As measured, Bi2Mo3O12 (P21/c) has a volume of 14.13 Å³/atom (296 K, diffraction). We ran DFT (r2SCAN) on Bi2Mo3O12 in P21/c and found that its volume per atom is 14.1 Å3/atom.